MoB in I41/amd, +3% uniaxial strain along [001] by hybrid DFT (HSE06) => average DOS within approximately ±0.2 eV of the Fermi level 0.268 states/eV per atom, ΔE vs. the undeformed cell 13.74 meV per atom, uniaxial tensile stress (negative in compression) 14.20 GPa
Ge3C2 in I-4m2, at 6 GPa by MS-B86bl => average DOS within approximately ±0.2 eV of the Fermi level 0.310 states/eV per atom
HfAuB4 in P6/mmm, hexagonal by MS2 => average DOS within approximately ±0.2 eV of the Fermi level 0.322 states/eV per atom
MgAu2Ga in P6_3/mmc, hexagonal, +1.5% biaxial strain parallel to (11-20), zero out-of-plane strain by r2SCAN+rVV10 => average DOS within approximately ±0.2 eV of the Fermi level 0.210 states/eV per atom
YZnIn in P-6m2 by AM05 => average DOS within approximately ±0.2 eV of the Fermi level 0.612 states/eV per atom, mean Fermi speed 5.241 10⁵ m/s
Ti3Zr3VBi2 in P-62m, on the lattice of Hf3Zr3VBi2 by DFT (r2SCAN) => average DOS within approximately ±0.2 eV of the Fermi level 1.012 states/eV per atom
Ag6HgGa in P4/mmm, tetragonal by vdW-DF3-opt2 => average DOS within approximately ±0.2 eV of the Fermi level 0.321 states/eV per atom
SnSe in P-6m2 by hybrid DFT (HSE06) => average DOS within approximately ±0.2 eV of the Fermi level 0.202 states/eV per atom, mean Fermi speed 7.387 10⁵ m/s
Pt2PdSe6 in P-31m by r2SCAN+D3(BJ)-ATM => average DOS within approximately ±0.2 eV of the Fermi level 0.237 states/eV per atom
CuO2 in Cmcm, orthorhombic by r2SCAN+D3(BJ) => average DOS within approximately ±0.2 eV of the Fermi level 0.963 states/eV per atom
TiHfN2 in R-3m, rhombohedral, under an applied pressure of 6 GPa by TM => average DOS within approximately ±0.2 eV of the Fermi level 0.383 states/eV per atom, mean Fermi speed 6.661 10⁵ m/s
Cs3RbK2As2 in P3m1, trigonal, in the Cs3RbK2Sb2 lattice by WC => average DOS within approximately ±0.2 eV of the Fermi level 0.871 states/eV per atom
Sr2MgCd3Sb2Bi2 in Cm, monoclinic by DFT (PBEsol) => average DOS within approximately ±0.2 eV of the Fermi level 0.029 states/eV per atom
WPd3Cu2 in P4/mmm, +2% biaxial strain in the (001) plane, other dimensions held by DFT (r2SCAN) => average DOS within approximately ±0.2 eV of the Fermi level 0.542 states/eV per atom, avg. in-plane stress (+ = tension) 7.744 GPa
Fe3CoPt2 in P2/m, monoclinic, under biaxial strain of -3.6% in the (010) plane by TM => average DOS within approximately ±0.2 eV of the Fermi level 0.509 states/eV per atom, electron spin polarization in an energy window around EF -43.33 %, largest local magnetic moment (spin contribution) 2.849 Bohr magnetons
Ti6Ge2Pt in P-62m, hexagonal, in the Ti6Ge2Si lattice by DFT (PBEsol) => average DOS within approximately ±0.2 eV of the Fermi level 1.235 states/eV per atom, G_VRH 59.56 GPa, VRH-averaged elastic modulus E 159.2 GPa, C11 260.3 GPa, C12 131.2 GPa, C13 141.3 GPa
Nb4Mo3Ni2 in P-3m1, trigonal, under uniaxial strain of -2.25% in the [1-100] direction by optB86b-vdW => average DOS within approximately ±0.2 eV of the Fermi level 1.095 states/eV per atom
Pd5AuBi4 in Immm, orthorhombic, [010]–[001] shear strain: +0.75% by DFT (PBEsol) => average DOS within approximately ±0.2 eV of the Fermi level 0.453 states/eV per atom, ΔE vs. the undeformed cell 0.065 meV per atom, σ_shear 0.130 GPa
CoAg in P3m1 by DFT (r2SCAN) => average DOS within approximately ±0.2 eV of the Fermi level 0.518 states/eV per atom, mean Fermi speed 5.197 10⁵ m/s, electron spin polarization in an energy window around EF -50.87 %, largest local magnetic moment (spin contribution) 2.057 Bohr magnetons
CoPt2Cu2 in P-3m1, trigonal by DFT (PBEsol) => average DOS within approximately ±0.2 eV of the Fermi level 0.798 states/eV per atom, electron spin polarization in an energy window around EF -53.84 %, largest local magnetic moment (spin contribution) 1.833 Bohr magnetons, orbital moment m_orb of the most strongly magnetic element 0.104 Bohr magnetons
Nb4VCu5 in P4/mmm, tetragonal by DFT (PBEsol) => average DOS within approximately ±0.2 eV of the Fermi level 0.911 states/eV per atom
MnGaAl3 in Imma, orthorhombic by optPBE-vdW => average DOS within approximately ±0.2 eV of the Fermi level 0.424 states/eV per atom, electron spin polarization in an energy window around EF -1.70 %, largest local magnetic moment (spin contribution) 0.600 Bohr magnetons
Pd4Ag5 in C2/m, monoclinic, under biaxial strain of -1.5% in the (001) plane by DFT (r2SCAN) => average DOS within approximately ±0.2 eV of the Fermi level 0.288 states/eV per atom, ΔE vs. the undeformed cell 4.187 meV per atom, avg. in-plane stress (+ = tension) -2.727 GPa
PdNi2InSb in P3m1, trigonal, under biaxial strain of +3% in the (0001) plane by DFT (LDA) => average DOS within approximately ±0.2 eV of the Fermi level 0.566 states/eV per atom
AgCu in P21/m, +1.5% uniaxial strain along [001], other dimensions held by DFT (PBEsol) => average DOS within approximately ±0.2 eV of the Fermi level 0.308 states/eV per atom, ΔE vs. the undeformed cell 1.731 meV per atom, uniaxial tensile stress (negative in compression) 2.803 GPa
Au2InGa2 in P6_3/mmc, hexagonal, under uniaxial strain of +2% in the [0001] direction by DFT (PBEsol) => average DOS within approximately ±0.2 eV of the Fermi level 0.318 states/eV per atom, ΔE vs. the undeformed cell 2.892 meV per atom, uniaxial tensile stress (negative in compression) 2.458 GPa
TiRhPdGa in F-43m, cubic by PBEsol+SOC => average DOS within approximately ±0.2 eV of the Fermi level 0.875 states/eV per atom
Nb, under biaxial strain of -0.8% in the (110) plane by HISS+SOC => average DOS within approximately ±0.2 eV of the Fermi level 1.201 states/eV per atom, mean Fermi speed 6.785 10⁵ m/s, ΔE vs. the undeformed cell 1.710 meV per atom, avg. in-plane stress (+ = tension) -1.363 GPa
Fe3Pt2 in P-3m1, trigonal, in the Fe3Ni2 lattice by DFT (LDA) => average DOS within approximately ±0.2 eV of the Fermi level 1.270 states/eV per atom, electron spin polarization in an energy window around EF -44.68 %, largest local magnetic moment (spin contribution) 2.485 Bohr magnetons
L12 FePd3 in Pm-3m, -2.4% uniaxial strain along [110], other dimensions held by DFT (LDA) => average DOS within approximately ±0.2 eV of the Fermi level 1.042 states/eV per atom, mean Fermi speed 2.568 10⁵ m/s, electron spin polarization in an energy window around EF -54.54 %, largest local magnetic moment (spin contribution) 3.185 Bohr magnetons, ΔE vs. the undeformed cell 9.776 meV per atom, uniaxial tensile stress (negative in compression) -9.893 GPa [observed: unstrained FePd3 (ordered AuCu3 type, Pm-3m): ordered moment 2.73 μB (for Fe)]
CaOsN3 in Cmcm, orthorhombic by DFT (r2SCAN) => average DOS within approximately ±0.2 eV of the Fermi level 0.418 states/eV per atom
FeCoPI in Pmm2, orthorhombic by DFT (LDA) => average DOS within approximately ±0.2 eV of the Fermi level 0.569 states/eV per atom, mean Fermi speed 3.022 10⁵ m/s